Compound; Space group; System; Theory; Remark; Result; expt.
fcc Al; -; -; PBE; -; volume 16.5 A^3/atom; volume 16.41 Å³/atom (diffraction)
(010)-oriented TaAl surface; Cmmm, orthorhombic; film thickness 14.8 Å; LDA; doubtful: it includes the strain energy of another functional's geometry; surface energy σ 2.30 J/m²; -
RbNaH2O2; Pm, monoclinic; (001) biaxial strain ε_∥ = +1%, ordered-cell indexing; HSE06@PBE; -; "computed largest E_g near the Fermi energy 4.222 eV; computed energy gap between occupied and unoccupied states 4.222 eV"; -
Si3N4; -; (0001) thin film, thickness ~7 Å, P replacing the outermost N atoms; PBE; -; ionization potential 5.79 eV; -
HfZrSi2O8; P-4m2, tetragonal; O-site N (site 1 of 4), N doping level: 12.5%; revPBE; -; "net magnetic moment of the simulation cell (spin only) 1 μB; largest atomic spin magnetic moment 0.696 μB"; -
(110)-oriented fergusonite YNbO4 surface; C2/c, monoclinic; film thickness 9.6 Å; HSE06@PBE; -; computed E_g^dir 5.570 eV; bulk YNbO4 (C2/c): band gap 4.1 eV
Nb2WMoSe8; Pmm2; -; PBE+D3(BJ); -; density of states N(E) averaged over approximately E_F ± 0.4 eV 0.478 states/eV per atom; -
(110)-oriented rocksalt HfC surface; Fm-3m, cubic; film thickness 14.5 Å; LDA; -; surface energy σ 4.10 J/m²; HfC (phase not stated): mean surface energy 2.13 J/m² (1723 K, multiphase equilibrium)
Sr3CaZn2N4; Amm2, orthorhombic; -; MACE-MPA-0 (machine-learned potential); -; "isotropic aggregate V_S 2.778 km s⁻¹; Debye temperature derived from elastic moduli 347.4 K"; -
rocksalt NaBr; Fm-3m, cubic; -; PET-MAD-S 1.6 (machine-learned potential); -; "longitudinal sound velocity v_l (polycrystalline) 3.538 km s⁻¹; isotropic aggregate V_S 2.051 km s⁻¹; Debye temperature derived from elastic moduli 227.7 K"; longitudinal speed of sound 3.28 km/s (at 298 K), transverse speed of sound 1.885 km/s (298 K), Debye temperature 225 K (cubic, single crystal)
Pb2ClI3; P3m1, trigonal; neutral I vacancy defect (site 4 of 6), 36-atom simulation cell; PBE+D3(BJ); -; "mean radial displacement of the defect's first coordination shell (positive outward) -0.275 Å; largest displacement of a host atom 0.289 Å"; -
Ca6Ge2SO; C2/m; -; MACE-MPA-0 (machine-learned potential); -; "G_VRH 20.88 GPa; Hill-averaged Young's modulus 54.37 GPa; highest zone-center phonon frequency of the computed cell 304.8 cm-1; Poisson's ratio (Voigt–Reuss–Hill average) 0.302; longitudinal sound velocity v_l (polycrystalline) 5.040 km s⁻¹; isotropic aggregate V_S 2.685 km s⁻¹"; -